MnPtAs [P4/nmm] by r2SCAN -> largest atomic magnetic moment 4.02 μB, μ0M 0.96 T, absolute DOS spin polarization at EF 39 %, energetic preference for ferromagnetism over the lowest-lying alternative ordering 46 meV per magnetic atom
monoclinic Na2Mo3S13 [Cm] by r2SCAN -> E_f -0.63 eV per atom
tetragonal Ag2ZnSnS4 [I-4] by r2SCAN -> E_f -0.50 eV per atom
Li2PdTl [F-43m] by PBE -> E_f -0.37 eV per atom
MgFeO3 [R3] by r2SCAN -> E_f -2.03 eV per atom
hexagonal antiperovskite Ba3BiN by PBE -> magnetization M 0.00 Bohr magnetons per atom
orthorhombic RbClO4 [Cmcm] by PBE -> cell volume per atom 21.2 Å³ per atom [experiment: RbClO4 (Pnma): volume 16.82 Å³/atom (diffraction)]
orthorhombic Sr6Mn3O11 [Immm] by r²SCAN+U -> density 5.26 g cm⁻³, energy relative to the most stable decomposition products -16 meV atom⁻¹
triclinic Ca2CuIrO6 [P-1] by r2SCAN -> calculated min. direct gap 0.52 eV
tetragonal BaMnP [P4/nmm] by r2SCAN -> cell volume per atom 28.0 Å³ per atom
orthorhombic VCr [Cmmm] by r2SCAN -> bulk modulus K 108 GPa
orthorhombic TiPtSi [Pnma] by r2SCAN -> shear modulus G 104.9 GPa, Young's modulus E 269 GPa
Sr6N3ICl2 [P-3m1] by r2SCAN -> ion-clamped dielectric constant (r²SCAN) 4.54
rhombohedral CsLaS2 [R-3m] by G0W0 with spin-orbit coupling -> calculated energy gap 3.86 eV
rhombohedral AgF [R-3m] by r2SCAN -> E_f -1.15 eV per atom [experiment: AgF (rock salt (B1), Fm-3m): formation enthalpy -204.6 kJ/mol (298.15 K)]
Mg(OH)2 [Pmn21] by r2SCAN -> E_f -1.81 eV per atom [experiment: Mg(OH)2 (P-3m1): formation enthalpy -924.3 kJ/mol (at 298 K)]